First-principles data

We ran vdW-DF3-opt1 on cubic Sr2PdAg (Fm-3m, no. 225) and found that its computed energy band gap is 0.00 eV.

When orthorhombic PbSiGe2 (Pmm2, no. 25) (+1.5% biaxial strain in the (001) plane) is calculated with LDA, the DOS within ~0.2 eV of E_F is 0.135 states/eV per atom.

We ran HSE06 on cubic CsRbV2N4 (F-43m, no. 216) (-2.4% biaxial strain in the (001) plane) and found that its computed energy band gap is 1.25 eV.

When rhombohedral CuAlF6 (R-3, no. 148) is calculated with HSE06, the computed energy band gap is 3.63 eV.

We ran LDA on Sc3CuO (Cmcm) and found that its DOS within ~0.2 eV of E_F is 0.886 states/eV per atom.

Measurements on CH3N3O2S (P-1) at ambient pressure find a volume of 11.45 Å³/atom (120 K, diffraction). When triclinic CH3N3O2S (P-1, no. 2) (at 1 GPa) is calculated with rVV10, the volume is 10.6 Å³/atom.

We ran vdW-DF-cx on rhombohedral ScCuO2 and found that its G_H is 45.68 GPa, its Hill-averaged Young's modulus is 124.0 GPa, its elastic stiffness c11 is 214.0 GPa, its elastic stiffness c12 is 69.92 GPa and its elastic stiffness c13 is 103.1 GPa.

We ran HSE06+D3 on C9H6CrO3 (P21/m) (at 1 GPa) and found that its largest C–ligand distance in the first coordination shell is 1.163 Å and its ΔV/V_0 is -6.985 %.

When orthorhombic Hf2TaNiSi4 (Pmm2, no. 25) is calculated with PBEsol, the enthalpy of formation is -0.43 eV per atom.

We ran r²SCAN on tetragonal RbZn4As3 (P4/mmm, no. 123) and found that its enthalpy of formation is -0.40 eV per atom.

We ran mBEEF on trigonal Li3AgLu4Se8 (P-3m1, no. 164) and found that its computed smallest direct gap is 1.775 eV.

When Au3Ag6Sn2Bi (P3m1) is calculated with PBEsol, the volume is 19.1 Å³/atom.

We ran r²SCAN on tetragonal LaFe2Zn2C (P4/mmm, no. 123) (on the lattice of LaRu2Zn2C) and found that its DOS within ~0.2 eV of E_F is 0.647 states/eV per atom, its electron spin polarization in an energy window around E_F is -21.46 %, its elastic stiffness c11 is 75.07 GPa, its elastic stiffness c12 is 149.1 GPa, its elastic stiffness c13 is 65.94 GPa and its elastic stiffness c33 is 177.4 GPa.

When monoclinic TiVPtSe6 (Cm, no. 8) is calculated with MS-B86bl, the DOS within ~0.2 eV of E_F is 0.243 states/eV per atom, the electron spin polarization in an energy window around E_F is 51.59 % and the maximum site-projected spin moment is 1.403 μB.

We ran r²SCAN on PtSn3S6Se2 (C2) (remark: doubtful: it includes the strain energy of another functional's geometry) and found that its enthalpy of formation is -0.49 eV per atom.

When orthorhombic In6AsSb5 (Pmm2, no. 25) (on the lattice of Ga6AsSb5) is calculated with r²SCAN, the computed smallest direct gap is 0.710 eV.

When L10-ordered FeAu is calculated with LDA (remark: doubtful), the mean carrier speed at the Fermi energy is 3.234 10⁵ m/s.

When tetragonal NaAu3ZrTe4 (P-42m, no. 111) is calculated with mTASK (remark: doubtful), the electron band mass is 2.74 m_0.

We ran HSE06 on Mg3La4Sn (R-3m) (on the lattice of Mg3Y4Sn) and found that its computed energy band gap is 0.00 eV.

We ran PBEsol on orthorhombic SrHfO3 (strontium hafnate) (Cmcm, no. 63) (-1% uniaxial strain along [100]) and found that its electron band mass is 0.54 m_0.

When monoclinic PbSr4O5 (C2/m, no. 12) is calculated with r²SCAN, the average distance from the Pb site to its 6 nearest neighbors is 2.639 Å.

Experimentally, C16H10HgN4S4 (C2) has a volume of 12.51 Å³/atom (105 K, diffraction). When C16H10HgN4S4 (C2) is calculated with rVV10 (remark: doubtful: the cell isn't fully relaxed), the volume is 12.3 Å³/atom.

We ran r2SCAN+rVV10 on monoclinic Rh2I5Br (Cm, no. 8) and found that its computed smallest direct gap is 1.298 eV.

When hexagonal ScTaZr6 (P-6m2, no. 187) is calculated with BEEF-vdW, the volume is 22.7 Å³/atom.

When rhombohedral Ca3Ni8Sn (R3m, no. 160) (at 5 GPa) is calculated with PBEsol, the volume is 13.8 Å³/atom.

When rhombohedral K2CdSnI6 (R3, no. 146) (+2% biaxial strain in the (0001) plane) is calculated with HSE06, the strain component in the direction normal to (0001) is -2.652 %.

We ran r2SCAN50 on tetragonal CaZnSiGeN4 (I-4, no. 82) (+2% biaxial strain in the (001) plane, other dimensions held) and found that its computed energy band gap is 6.20 eV.

We ran PBEsol on hexagonal Sc2CuAgO4 (P-6m2, no. 187) and found that its computed energy band gap is 1.99 eV.

When trigonal Zr3S4Te2 (P3m1, no. 156) is calculated with r²SCAN, the computed energy band gap is 0.00 eV.

We ran r²SCAN on trigonal HfCr3Al2C2 (P3m1, no. 156) and found that its theoretical density is 7.014 g/cc, its mean NN distance is 2.173 Å, its a-axis lattice constant is 2.940 Å, its unit-cell parameter c is 13.05 Å and its average distance from the Hf site to its 3 nearest neighbors is 2.221 Å.

When tetragonal V3Co2Pt (P4/mmm, no. 123) (on the lattice of V3Rh2Pt) is calculated with HSE06, the bulk modulus B_0 is 164 GPa.

We ran AM05 on davemaoite (calcium metasilicate) (Pm-3m, no. 221) and found that its electron band mass is 0.38 m_0.